[PBE] ZrN (P63/mmc), -1.5% biaxial strain in the (0001) plane: density of states N(E) averaged over approximately EF ± 0.2 eV = 0.289 states/eV per atom, ΔE vs. the undeformed cell = 10.02 meV/atom, avg. in-plane stress (+ = tension) = -8.711 GPa
[PBEsol] ReMnPt4Ga2 (R-3m), at 1.5 GPa (remark: doubtful): density of states N(E) averaged over approximately EF ± 0.2 eV = 0.838 states/eV per atom
[PBEsol] gallium phosphide (P-6m2, #187): density of states N(E) averaged over approximately EF ± 0.2 eV = 0.401 states/eV per atom, average electron speed at the Fermi level = 10.62 10⁵ m/s, Voigt–Reuss–Hill shear modulus = 30.42 GPa, Hill-averaged Young's modulus = 81.56 GPa, total energy per atom referenced to the zinc-blende (B3) structure = 481.5 meV/atom, Poisson's ratio from the Hill-averaged bulk and shear moduli = 0.341; vs experiment: GaP (F-43m): shear modulus 56.5 GPa, Poisson's ratio 0.244 (isotropic average of measured elastic constants); GaP (zincblende, F-43m): Young's modulus 142.9 GPa (isotropic polycrystal average)
[PBE+D3(BJ)] VAsCl (P3m1, #156), +1% biaxial strain parallel to (0001): density of states N(E) averaged over approximately EF ± 0.2 eV = 0.695 states/eV per atom, spin polarisation of the electronic states near the Fermi level = -4.78 %, maximum atom-resolved spin moment = 0.442 μB, ΔE vs. the undeformed cell = 1.535 meV/atom, avg. in-plane stress (+ = tension) = 1.559 GPa
[PBE] iron platinum (R-3m, #166): density of states N(E) averaged over approximately EF ± 0.2 eV = 0.832 states/eV per atom, average electron speed at the Fermi level = 4.123 10⁵ m/s, spin polarisation of the electronic states near the Fermi level = -56.04 %, maximum atom-resolved spin moment = 2.894 μB; vs experiment: FePt (CuAuI type, P4/mmm): ordered moment 2.8 μB (for Fe, 300 K, ordered, moment parallel to c, neutron diffraction)
[PBE] SrScSn₂Si₂ (Amm2, #38), (001) biaxial strain, ε∥ = -1.5%, ε⊥ = 0: density of states N(E) averaged over approximately EF ± 0.2 eV = 0.434 states/eV per atom
[r²SCAN+D3(BJ)] ZnSiPSb (Pmm2, #25): density of states N(E) averaged over approximately EF ± 0.2 eV = 0.158 states/eV per atom, average electron speed at the Fermi level = 3.497 10⁵ m/s
[PBEsol] ordered Sn₀.₃₇₅Si₀.₁₂₅Ge₀.₅ (Amm2, #38), uniaxial [001] strain of -0.8%: density of states N(E) averaged over approximately EF ± 0.2 eV = 0.091 states/eV per atom
[PBEsol] Mo₅RuAl₂ (P-4m2, #115), +1.6% biaxial strain parallel to (110) (remark: doubtful): density of states N(E) averaged over approximately EF ± 0.2 eV = 0.611 states/eV per atom
[SCAN] RhCu (P-6m2, #187), -2% biaxial strain parallel to (0001) (remark: doubtful: the run may have ended in a false, metastable or unconverged electronic or spin state): density of states N(E) averaged over approximately EF ± 0.2 eV = 1.243 states/eV per atom, average electron speed at the Fermi level = 2.944 10⁵ m/s, maximum atom-resolved spin moment = 0.000 μB, ΔE vs. the undeformed cell = 25.48 meV/atom
[LDA] PtNiGe2 (P21/m): density of states N(E) averaged over approximately EF ± 0.2 eV = 0.353 states/eV per atom
[LDA] ordered Hf₀.₅Ti₀.₅Si (P2₁/m, #11): density of states N(E) averaged over approximately EF ± 0.2 eV = 0.294 states/eV per atom
[LDA] MoReTe4 (P-6m2), at 2 GPa: density of states N(E) averaged over approximately EF ± 0.2 eV = 0.668 states/eV per atom, maximum atom-resolved spin moment = 0.000 μB
[PBEsol] FeCoPdNi (Pmmm): density of states N(E) averaged over approximately EF ± 0.2 eV = 0.766 states/eV per atom, average electron speed at the Fermi level = 3.521 10⁵ m/s, spin polarisation of the electronic states near the Fermi level = -60.27 %, maximum atom-resolved spin moment = 2.895 μB
[PBE] C15 TaCo2 (Fd-3m), +1.2% uniaxial strain along [001]: density of states N(E) averaged over approximately EF ± 0.2 eV = 1.422 states/eV per atom, spin polarisation of the electronic states near the Fermi level = -24.66 %, maximum atom-resolved spin moment = 0.381 μB, ΔE vs. the undeformed cell = 1.525 meV/atom, uniaxial normal stress (compression negative) = 3.256 GPa
[LDA] BaPd₂P₂ (P4/mmm, #123) (remark: doubtful): density of states N(E) averaged over approximately EF ± 0.2 eV = 0.367 states/eV per atom